Computed values

MgCd7Se3Te5 in Cm (-0.5% uniaxial strain along [010]) was studied in PET-OMAD-S (machine-learned potential), where its energy relative to the unstrained structure equals 0.085 meV/atom and its uniaxial stress (+ tensile, − compressive) equals -0.178 GPa.

α-AgS2Sb in C2/c, no. 15 (+0.75% [001] uniaxial strain) was studied in GGA-PBE, where its volume equals 24.7 A^3/atom. Experiment gives unstrained AgS2Sb (C2/c) a volume of 23.17 Å³/atom (diffraction).

Within GGA-PBEsol, Al2RhTi in Pmc21, no. 26 is found to have a formation energy from the elements of -0.60 eV atom⁻¹.

SnSiO4 in P21 (+5.4% shear strain between [100] and [010]) was studied in PBEsol+D3, where its computed bandgap energy equals 2.44 eV.

InO6TlV2 in R3, no. 146 was studied in GGA-PBE, where its volume equals 24.8 A^3/atom.

Within r2SCAN meta-GGA, IrO4Ru in Cmmm, no. 65 (remark: doubtful) is found to have a minimum first-shell coordination distance d_min of Ir of 1.966 Å.

vacancy-ordered double perovskite Cl6Cs2Sn (+2.4% [001] uniaxial strain) was studied in GGA-PBEsol, where its electron effective mass m* equals 0.56 m_e.

Within GGA-PBEsol, CrVO4 in Cmmm is found to have a cell parameter a of 6.291 Å, a unit cell dimension b of 6.354 Å, a c of 2.847 Å, a ρ of 4.871 g cm⁻³ and a nearest-neighbor distance averaged over all atoms of 1.896 Å.

Within PBE+D3(BJ), InTe in C2/m, no. 12 (biaxially strained by -0.75% in the (001) plane) is found to have a volume of 30.5 A^3/atom. In the lab, unstrained InTe (Fm-3m) shows a volume of 29.22 Å³/atom (diffraction).

A nanosheet of In2SSe (in-plane uniaxial ε = +4%, ⊥ shortest lattice translation, other dimensions kept constant) was studied in DFT-LDA, where its E_vac − E_CBM equals 4.94 eV.

Within DFT-LDA, H4Li3Na in Pmmm, no. 47 (biaxially strained by +1.5% in the (100) plane) is found to have an orientationally averaged effective hole mass (harmonic average) of 0.612 m_e.

S2V in P-3m1, no. 164 (under biaxial strain of +3.6% in the (0001) plane, other dimensions fixed) was studied in DFT-LDA, where its lowest zone-centre optic mode frequency (negative when imaginary) equals 221.0 1/cm.

Within PW91, CoFe in Pm-3m, no. 221 (fixed FePd cell) is found to have a total magnetic moment per atom of 2.36 μB per atom. When unstrained CoFe (ordered CsCl type, Pm-3m) is measured, the saturation moment per atom is 2.5 μB (298 K, atomically ordered, approximate value).

CuRh in Pmma, no. 51 (+2.4% [010] uniaxial strain) was studied in GGA-PBEsol, where its DOS within ~0.2 eV of EF equals 1.343 states/eV per atom, its mean magnitude of the group velocity on the Fermi surface equals 2.470 10⁵ m/s, its spin polarization near the Fermi level equals -12.10 % and its maximum site-projected spin moment equals 0.639 Bohr magnetons.

Ca2O6SnTe in C2/m, no. 12 was studied in GGA-PBE, where its volume equals 13.8 A^3/atom.

CdMg5Te6 in C2, no. 5 (+2% [010] uniaxial strain) was studied in DFT-LDA, where its orientationally averaged effective hole mass (harmonic average) equals 0.421 m_e, its energy relative to the unstrained structure equals 1.973 meV/atom and its uniaxial stress (+ tensile, − compressive) equals 1.212 GPa.